La2CoAlO6 (R-3) / r2SCAN+U / E_f: -3.1 eV atom⁻¹
Mn7Al2O10 (P1) / r2SCAN+U / calculated density: 4.01 g/cm³ / formation energy with respect to competing phases: 86 meV/atom
LaPd2O4 (I4_1/a) / GGA-PBE / V/N: 13 Å3/atom
Ta3W2Ge3B (P6_3/mcm) / GGA-PBE / calculated density: 14.06 g/cm³ / formation energy with respect to competing phases: 91 meV/atom / E_coh: 6.75 eV atom⁻¹ / DOS at EF: 0.59 per eV per atom
Cu3Mn2O6 (C2/m) / r2SCAN+rVV10 / V/N: 10 Å3/atom
monoclinic MnV2O6 / r2SCAN+U / calculated density: 4.14 g/cm³ / formation energy with respect to competing phases: -20 meV/atom
tetragonal BiOCl (P4/nmm) / HSE06+D3 / V/N: 18 Å3/atom; vs measured: volume 18.52 Å³/atom (diffraction)
PtVCl6 (R-3) / r2SCAN+U / calculated direct band gap: 0.83 eV
NbNS4 (P-1) / r2SCAN+rVV10 / V/N: 22 Å3/atom
RbLuZnSe3 (Cmcm) / r²SCAN / calculated density: 5.56 g/cm³ / formation energy with respect to competing phases: -12 meV/atom / E_coh: 3.96 eV atom⁻¹
Cs3TlV2O6F2 (P-3m1) / r²SCAN / electronic contribution to the dielectric constant from r2SCAN: 3.13
LiSnN (P63mc) / vdW-DF-cx / E_f: -0.3 eV atom⁻¹
CaCO3 (P213) / HSE06 / calculated direct band gap: 6.99 eV
FeOCl (Cm) / r2SCAN+U (remark: the magnetic order is undecided) / total magnetic moment per atom: 0.3 μB per atom
Ba2CaF6 (I4/mmm) / r2SCAN0 / calculated bandgap energy: 9.6 eV
Li4Ni3GaGe2 (R3m) / r²SCAN / calculated density: 5.65 g/cm³ / formation energy with respect to competing phases: 32 meV/atom / E_coh: 3.44 eV atom⁻¹ / DOS at EF: 0.32 per eV per atom